Simulation summary

formula, symmetry, case, theory, remark, result, observed
tetragonal GeSi₂, No. 119, -2.4% strain applied along the [001] axis, r2SCAN meta-GGA, -, volume 20.7 Å³/atom, -
orthorhombic SrB₂O₄, No. 66, -, DFT (PBEsol), -, formation energy -2.72 eV/atom, -
Hf3Sn, Pm-3m, on the lattice of Ti3Sn, r2SCAN meta-GGA, without LO-TO splitting, highest zone-center phonon frequency 219 cm-1, -
orthorhombic CsKNa₂C₄, No. 25, -, r2SCAN meta-GGA, -, highest zone-centre vibration of the computed cell 1890 cm⁻¹; energy of mixing from KNaC2 and CsNaC2 in the Pmmn structure 18.16 meV/atom, -
rhombohedral Na₄BaSb₂, No. 166, -, DFT (PBEsol), -, volume 30.8 Å³/atom, -
Co3PtN, Pm-3m, +1% biaxial strain in the (001) plane, HSE06 hybrid DFT, -, "density of states within about 0.2 eV of the Fermi level 0.197 states/eV per atom; spin polarisation near the Fermi level -54.21 %; largest spin moment on one atom 2.087 μB; energy relative to the unstrained cell 0.694 meV/atom; mean in-plane stress, positive in tension 1.712 GPa", -
CaZn2Al2, Fmmm, -, r2SCAN meta-GGA, -, volume 19.0 Å³/atom, -
BaTiAs2S8, P-3, -, HSE06 hybrid DFT, -, hole mass (harmonic mean over directions) 1.107 m_e, -
NaHfS2, R-3m, -, DFT (PBEsol), -, bulk modulus 67 GPa, -
monoclinic Fr₂Rb₄I₅Br, No. 12, -, DFT (PBEsol), -, formation energy -1.67 eV/atom, -
rhombohedral MgZrO₃, No. 148, -, PET-OMat-S (machine-learned potential), -, volume 11.9 Å³/atom, -
cubic BN, -, shear strain of +4.5% between the [110] and [001] directions, mBJ, -, calculated smallest direct gap 9.393 eV, "BN (hexagonal (h-BN), P63/mmc): smallest direct gap = 6.4 eV (film, 300 K, photocurrent spectroscopy)"